Calculated properties

GFN1-xTB (tight binding) run on Ti5C2N3 (R-3m, no. 166) finished: Hill shear modulus = 115.2 GPa, polycrystalline Young's modulus (Hill) = 299.1 GPa, C11 = 405.7 GPa, C12 = 168.6 GPa, C13 = 165.4 GPa, C33 = 409.5 GPa [experimental value: TiC0.40N0.60 (alloy, Fm-3m): shear modulus = 199 GPa (296 K, surface Brillouin scattering); TiC0.40N0.60 (rocksalt (B1), Fm-3m): Young's modulus = 473 GPa (ceramic, 296 K, surface Brillouin scattering)]
GFN1-xTB (tight binding) run on GaAlP2 (P-4m2, no. 115) finished: Hill shear modulus = 38.64 GPa, polycrystalline Young's modulus (Hill) = 97.81 GPa, C11 = 128.5 GPa, C12 = 28.64 GPa, C13 = 51.97 GPa, C33 = 104.0 GPa
GGA-PBEsol run on Ba4TeSe3 (Pm-3m, no. 221) finished: Hill shear modulus = 21.45 GPa, polycrystalline Young's modulus (Hill) = 53.99 GPa, C11 = 88.60 GPa, C12 = 11.58 GPa, C44 = 14.19 GPa
r²SCAN+D3(BJ) run on CuAu-ordered Ga2AsSb (P-4m2, no. 115) finished: Hill shear modulus = 40.08 GPa, polycrystalline Young's modulus (Hill) = 99.54 GPa, C11 = 121.1 GPa, C12 = 23.17 GPa, C13 = 44.53 GPa
PET-OMAD-S (machine-learned potential) run on Cs3Rb2Br2I3 (I4/mmm) finished: Hill shear modulus = 4.65 GPa, polycrystalline Young's modulus (Hill) = 12.15 GPa, C11 = 16.70 GPa, C12 = 11.65 GPa, C13 = 2.88 GPa, C33 = 25.18 GPa
MACE-MPA-0 (machine-learned potential) run on Zn2STe (R3m) finished: Hill shear modulus = 21.08 GPa, polycrystalline Young's modulus (Hill) = 55.27 GPa, C11 = 82.03 GPa, C12 = 33.11 GPa, C13 = 26.79 GPa, C33 = 101.9 GPa
PET-OMat-S+D3(BJ) (machine-learned potential) run on Sn3S5Se (P3m1, no. 156) finished: Hill shear modulus = 18.77 GPa, polycrystalline Young's modulus (Hill) = 48.17 GPa, C11 = 124.7 GPa, C12 = 37.88 GPa, C13 = 18.69 GPa, C33 = 27.72 GPa
PET-OMat-S (machine-learned potential) run on TiNi3GeSi3 (Pm) (remark: doubtful: it relaxed to a cell whose proportions differ from the given one's by over 8%) finished: Hill shear modulus = 30.17 GPa, polycrystalline Young's modulus (Hill) = 84.00 GPa
PET-OMAD-S (machine-learned potential) run on Mg2CdPCl3 (P4/mmm, no. 123) finished: Hill shear modulus = 32.76 GPa, polycrystalline Young's modulus (Hill) = 82.71 GPa, C11 = 102.5 GPa, C12 = 24.87 GPa, C13 = 37.38 GPa, C33 = 122.3 GPa
GGA-PBE run on Ge (I4/mmm, no. 139) (remark: doubtful) finished: Hill shear modulus = 31.96 GPa, polycrystalline Young's modulus (Hill) = 77.53 GPa, C11 = 88.93 GPa, C12 = 31.18 GPa, C13 = 16.42 GPa, C33 = 99.62 GPa [experimental value: Ge (Fd-3m): shear modulus = 54.8 GPa, Young's modulus = 131.7 GPa (298 K)]
MACE-MPA-0 (machine-learned potential) run on B3PAsSb (P3m1, no. 156) finished: Hill shear modulus = 63.63 GPa, polycrystalline Young's modulus (Hill) = 166.5 GPa, C11 = 230.3 GPa, C12 = 97.55 GPa, C13 = 92.75 GPa, C33 = 281.7 GPa
MACE-MPA-0 (machine-learned potential) run on Hg4STe2Se (Pmm2, no. 25) finished: Hill shear modulus = 13.98 GPa, polycrystalline Young's modulus (Hill) = 37.37 GPa, polycrystalline Poisson's ratio ν (Hill average) = 0.337, longitudinal sound velocity v_l (polycrystalline) = 2.781 km s⁻¹, polycrystalline transverse sound velocity = 1.379 km s⁻¹, Debye temperature from elastic constants = 143.7 K
PET-OMat-S (machine-learned potential) run on Zn3HgSTe3 (P3m1, no. 156) finished: Hill shear modulus = 17.41 GPa, polycrystalline Young's modulus (Hill) = 45.95 GPa, C11 = 61.85 GPa, C12 = 31.83 GPa, C13 = 27.87 GPa, C33 = 85.57 GPa
PET-MAD-S 1.6 (machine-learned potential) run on CdGeN2 (R3m, no. 160) finished: Hill shear modulus = 51.56 GPa, polycrystalline Young's modulus (Hill) = 136.3 GPa, C11 = 183.8 GPa, C12 = 77.71 GPa, C13 = 87.43 GPa, C33 = 308.4 GPa
SevenNet-l3i5 (machine-learned potential) run on WNb2Mo3Co7 (R3m, no. 160) finished: Hill shear modulus = 87.39 GPa, polycrystalline Young's modulus (Hill) = 233.2 GPa, C11 = 361.7 GPa, C12 = 165.1 GPa, C13 = 162.9 GPa, C33 = 403.2 GPa
EAM (force field) run on CoNi2Pd (Cmmm, no. 65) finished: Hill shear modulus = 59.42 GPa, polycrystalline Young's modulus (Hill) = 158.7 GPa, polycrystalline Poisson's ratio ν (Hill average) = 0.336, longitudinal sound velocity v_l (polycrystalline) = 4.981 km s⁻¹, polycrystalline transverse sound velocity = 2.477 km s⁻¹, Debye temperature from elastic constants = 360.3 K